Compound	Space group	System	experimental value	Functional	Result
copper cadmium tin selenide	Pmm2	strained +4.5% in shear between [001] and [010]	-	PET-OMat-S (machine-learned potential)	ΔE vs. the undeformed cell 4.359 meV per atom; shear stress 1.210 GPa
lanthanum bromide	R-3	in the YBr<sub>3</sub> lattice	unstrained LaBr3 (P63/m): optical gap = 5.4 eV (10 K, synchrotron luminescence excitation spectra)	HSE06+D3	calculated band gap E<sub>g</sub> 4.9 eV